First-principles data

When a gold-for-platinum substitution (Au_Pt) in trigonal C₂Cs₂Pt (P-3m1) (site fraction 1/6) is calculated with r2SCAN, the lattice parameter along the a axis is 5.720 Å, the lattice constant c is 5.224 Å, the average distance from the dopant site to its 2 nearest neighbors is 1.987 Å and the change in cell volume per atom is 0.985 %.
When zinc-blende CTi (F-43m) is calculated with PBEsol, the lattice parameter along the a axis is 4.690 Å.
When a titanium-for-vanadium substitution (Ti_V) in cubic C₄VZr₃ (Pm-3m) (site fraction 1/4) is calculated with PBEsol, the lattice parameter along the a axis is 4.566 Å, the average distance from the dopant site to its 6 nearest neighbors is 2.317 Å and the change in cell volume per atom is 0.568 %.
We ran PBEsol on orthorhombic AsNiP (Pca2₁) and found that its lattice parameter along the a axis is 5.551 Å, its unit cell dimension b is 5.555 Å and its lattice constant c is 5.552 Å.
When a cadmium-for-indium substitution (Cd_In) in tetragonal ordered Sc₀.₂₅In₀.₅Al₀.₂₅N (P-42m) (12.5% Cd doping) is calculated with PBE, the lattice parameter along the a axis is 4.858 Å, the lattice constant c is 4.813 Å, the average distance from the dopant site to its 4 nearest neighbors is 2.248 Å and the change in cell volume per atom is 0.265 %.
When a lead-for-sodium substitution (Pb_Na) (11-fold site) in Na3As-type Na₃Sb (site fraction 1/18) is calculated with PBE, the lattice parameter along the a axis is 5.385 Å, the lattice constant c is 9.555 Å, the average distance from the dopant site to its 11 nearest neighbors is 3.469 Å and the change in cell volume per atom is 1.027 %.
When PdF4 (I41md) is calculated with PBEsol, the lattice parameter along the a axis is 6.579 Å, the lattice constant c is 5.901 Å, the calculated density is 4.744 g/cm^3, the mean nearest-neighbour distance is 1.891 Å and the shortest interatomic contact is 1.849 Å.
We ran r2SCAN on a zirconium-for-hafnium substitution (Zr_Hf) in orthorhombic ordered Hf₀.₅Ti₀.₅Si (Pmn2₁) (25% Zr doping) and found that its lattice parameter along the a axis is 3.705 Å, its unit cell dimension b is 6.699 Å, its lattice constant c is 5.137 Å, its average distance from the dopant site to its 7 nearest neighbors is 2.752 Å and its change in cell volume per atom is 0.585 %.
We ran PBEsol on a nitrogen-for-carbon substitution (N_C) in rhombohedral ordered Hf₀.₅Zr₀.₅C (R-3m) (site fraction 1/14) and found that its lattice parameter along the a axis is 3.274 Å, its lattice constant c is 16.05 Å, its average distance from the dopant site to its 6 nearest neighbors is 2.317 Å and its change in cell volume per atom is -0.442 %.
We ran PBE on TiCu (P-6m2) and found that its lattice parameter along the a axis is 2.709 Å, its lattice constant c is 4.566 Å, its calculated density is 6.377 g/cm^3, its mean nearest-neighbour distance is 2.709 Å and its shortest interatomic contact is 2.709 Å. When TiCu (amorphous) is measured, the density is 6.25 g/cm³.
When a nitrogen-for-oxygen substitution (N_O) (4-fold site) in orthorhombic LiMnO₄V (Cmcm) (4.17% N doping) is calculated with r2SCAN (remark: not the ground state), the lattice parameter along the a axis is 5.730 Å, the unit cell dimension b is 8.563 Å, the lattice constant c is 6.298 Å, the average distance from the dopant site to its nearest neighbor is 1.785 Å and the change in cell volume per atom is -1.035 %.
When anatase O₂Ti is calculated with PBE, the lattice parameter along the a axis is 3.802 Å, the lattice constant c is 9.698 Å, the calculated density is 3.784 g/cm^3, the mean nearest-neighbour distance is 1.947 Å and the shortest interatomic contact is 1.947 Å. When it is measured, a = 3.784, c = 9.515 Å (anatase) and the density is 3.84 g/cm³ (anatase).
We ran PBE on a hafnium-for-yttrium substitution (Hf_Y) (site 1 of 2) in monoclinic ordered YTa₀.₅Nb₀.₅O₄ (C2) (site fraction 1/4) and found that its lattice parameter along the a axis is 6.975 Å, its unit cell dimension b is 10.91 Å, its lattice constant c is 5.095 Å, its average distance from the dopant site to its 8 nearest neighbors is 2.237 Å and its change in cell volume per atom is -3.183 %.
We ran PBE on P substituting for Si (site 4 of 8) in SnGe3Si8 (P3m1) (1 in 24) and found that its lattice parameter along the a axis is 3.995 Å, its lattice constant c is 19.43 Å, its average distance from the dopant site to its 4 nearest neighbors is 2.389 Å and its change in cell volume per atom is -0.148 %.
We ran PBE+D3(BJ) on monoclinic BrCY (C2/m) and found that its lattice parameter along the a axis is 6.935 Å, its unit cell dimension b is 3.750 Å and its lattice constant c is 9.930 Å. As measured, it has a = 6.953 Å (on the paper's own axes).
When a magnesium-for-aluminum substitution (Mg_Al) (site 2 of 3) in trigonal ordered Ga₀.₅Al₀.₅P (P3m1) (site fraction 1/9) is calculated with r2SCAN, the lattice parameter along the a axis is 3.879 Å, the lattice constant c is 18.96 Å, the average distance from the dopant site to its 4 nearest neighbors is 2.492 Å and the change in cell volume per atom is 0.895 %.
When epsilon-MoO₃ is calculated with rev-vdW-DF2, the lattice parameter along the a axis is 3.902 Å, the unit cell dimension b is 3.703 Å, the lattice constant c is 7.263 Å and the lattice angle β of the conventional cell is 103.4 degrees. In experiments on MoO3 (P21/m), a = 3.954, b = 3.687, c = 7.095 Å (on the paper's own axes).
We ran PBEsol on orthorhombic Ge₂NiTi (Pmn2₁) and found that its lattice parameter along the a axis is 3.873 Å, its unit cell dimension b is 5.767 Å, its lattice constant c is 5.126 Å, its calculated density is 7.304 g/cm^3, its mean nearest-neighbour distance is 2.443 Å and its shortest interatomic contact is 2.403 Å.
When N substituting for C (site 2 of 4) in Ti3Nb3Al2C4 (P3m1) (8.33% N) is calculated with PBEsol, the lattice parameter along the a axis is 3.065 Å, the lattice constant c is 18.69 Å, the average distance from the dopant site to its 6 nearest neighbors is 2.151 Å and the change in cell volume per atom is -0.506 %.
We ran PBE on YScIn2N4 (Pmm2) and found that its lattice parameter along the a axis is 3.351 Å, its unit cell dimension b is 4.744 Å, its lattice constant c is 6.576 Å, its calculated density is 6.665 g/cm^3, its mean nearest-neighbour distance is 2.316 Å and its In–neighbour distance averaged over the 6 closest atoms is 2.369 Å.
We ran PBEsol on a nitrogen-for-oxygen substitution (N_O) (5-fold site) in orthorhombic O₃RuSr (Cmcm) (16.7% N doping) and found that its lattice parameter along the a axis is 3.167 Å, its unit cell dimension b is 10.21 Å, its lattice constant c is 7.409 Å, its average distance from the dopant site to its 2 nearest neighbors is 1.881 Å and its change in cell volume per atom is 1.267 %.
When Mg3CdTe4 (P-43m) is calculated with PBE, the lattice parameter along the a axis is 6.535 Å.
When Pb substituting for In in InGaAl2O6 (Cm) (1 in 4) is calculated with PBEsol, the lattice parameter along the a axis is 12.30 Å, the unit cell dimension b is 3.042 Å, the lattice constant c is 5.879 Å, the average distance from the dopant site to its 4 nearest neighbors is 2.131 Å and the change in cell volume per atom is 0.428 %.
When a sheet of SSe₅Ti₃ is calculated with PBE, the lattice parameter along the a axis is 3.478 Å, the unit cell dimension b is 17.99 Å, the mean nearest-neighbour distance is 2.523 Å, the height difference Δz between the highest and lowest atoms is 3.342 Å and the Ti–neighbour distance averaged over the 6 closest atoms is 2.564 Å.